Computed values

* Sn2GeSi2 in Imm2, under uniaxial strain of +2.4% in the [100] direction: PBEsol volume 26.2 A^3/atom
* Ni2Co5Fe7 in P2/m, biaxial ε_∥ = -1%, (001) plane: PBEsol unit-cell parameter a 6.308 Å, length of lattice vector b 2.769 Å, unit-cell parameter c 8.779 Å, mass density 8.755 g/cm³, mean nearest-neighbour (NN) spacing 2.400 Å, shortest center-to-vertex distance in the Co coordination polyhedron 2.385 Å
* AlGa2SbAs2 in P3m1: PBE volume 26.0 A^3/atom
* AlZn2Hf in P4/mmm, in the unit cell of HfZn2Ga: PBEsol Debye temperature (elastic) 389.6 K
* WSnO5 in Pmn21, under uniaxial strain of -1.2% in the [001] direction: PBE m_h* (harmonic average over directions) 2.742 mₑ
* B2 AgMg in Pm-3m, biaxial ε_∥ = -1.5%, (001) plane: PBE volume 18.3 A^3/atom [experimental value: unstrained AgMg (Pm-3m): volume 16.85 Å³/atom (diffraction)]
* ZrHfSr2O6 in Pmm2: r2SCAN (remark: doubtful) calculated minimum direct band gap 4.343 eV
* perovskite CrYO3, (001) in-plane biaxial strain of -1.5%, no out-of-plane cell relaxation: PBE (remark: not the ground state) mean nearest-neighbour (NN) spacing 2.027 Å, shortest center-to-vertex distance in the Y coordination polyhedron 2.220 Å, longest Y bond length in the first coordination shell 2.635 Å
* Zn2MgO3 in P-3m1: PBE+D4 (remark: without LO-TO splitting) highest phonon wavenumber at q = 0 (without LO–TO splitting) 555 cm-1
* OsV6Ge in Pm-3, under uniaxial strain of +3% in the [110] direction: MACE-MPA-0 (machine-learned potential) E(ε) − E(0) 8.300 meV atom⁻¹, uniaxial stress σ (positive in tension) 6.692 GPa
* wurtzite SiC, biaxial ε_∥ = -1.5%, (0001) plane: PBEsol E(ε) − E(0) 9.312 meV atom⁻¹, ⟨σ_∥⟩ (tension positive) -9.609 GPa
* AlGaN2 in P-6m2: r2SCAN m_h* (harmonic average over directions) 0.478 mₑ
* SnTi2PbO6 in Fm-3m: PBE calculated band-gap energy 1.26 eV
* Ca2ZrTiO6 in Amm2: MACE-MPA-0 (machine-learned potential) volume 14.4 A^3/atom
* AlNaSi in P4/nmm: vdW-DF-cx lowest zone-center optical phonon frequency (negative if imaginary) 111.8 cm-1
* AlCuNi in I4mm, biaxial ε_∥ = -2%, (100) plane: RPBE calculated band-gap energy 0.00 eV
* Zn2AsBr in R3m, +2.25% uniaxial strain along [11-20], other dimensions held: LDA mean nearest-neighbour (NN) spacing 2.398 Å, shortest center-to-vertex distance in the Zn coordination polyhedron 2.314 Å, longest Zn bond length in the first coordination shell 2.371 Å
* AlNiCu2 in F-43m, in the unit cell of Cu2NiSn: WC magnetic moment 0.00 μB/atom
* W3MoSe6Te2 in P3m1, -1.5% biaxial strain in the (0001) plane: HSE06@PBE calculated band-gap energy 1.03 eV
* Hf2CaSrO6 in Cmmm: r2SCAN+D3(BJ)-ATM calculated band-gap energy 4.28 eV
* rock salt ZnO, biaxial ε_∥ = +2%, (111) plane: PBE lowest zone-center optical phonon frequency (negative if imaginary) 179.6 cm-1, mean clamped-ion dielectric constant 5.711 [experimental value: unstrained ZnO (P63mc): electronic permittivity 3.7 (optical frequencies)]
* Ag2MnN2 in P-3m1: SevenNet-l3i5 (machine-learned potential) formation energy per atom 0.30 eV atom⁻¹
* ZnPtCa2 in Amm2: PBE unit-cell parameter a 4.351 Å, length of lattice vector b 4.228 Å, unit-cell parameter c 10.81 Å, mass density 5.690 g/cm³, mean nearest-neighbour (NN) spacing 2.823 Å, shortest center-to-vertex distance in the Zn coordination polyhedron 2.575 Å
* Sn6S5Se in Amm2, at 0.5 GPa: PBEsol volume 23.2 A^3/atom
* TiSnPb2S6 in Pmm2: LDA volume 24.1 A^3/atom
* K4BeAs2 in R-3m: PET-MAD-S 1.6+D3(BJ) (machine-learned potential) lowest zone-center optical phonon frequency (negative if imaginary) 41.35 cm-1
* Cu3NbTi in I4mm, biaxial ε_∥ = +1%, (001) plane: PBEsol magnetic moment 0.04 μB/atom
* calcite-type GaBO3 in R-3c, +3% biaxial strain in the (10-10) plane, other dimensions held: PBEsol (remark: doubtful) m_h* (harmonic average over directions) 1.353 mₑ
* Al3In5N8 in C2/m, biaxial ε_∥ = +0.5%, (010) plane: PBEsol volume 11.1 A^3/atom
* Ti2LaRbO6 in P4/mmm: SevenNet-l3i5 (machine-learned potential) formation energy per atom -3.01 eV atom⁻¹
* GaScLuN3 in I4mm: PBE (remark: doubtful: the gap is so narrow that the bands may be inverted) effective mass of electrons 0.20 mₑ
* rhombohedral perovskite GaLaO3, initialized in the R3c phase: SevenNet-l3i5 (machine-learned potential) volume 12.2 A^3/atom [experimental value: volume 11.91 Å³/atom (diffraction)]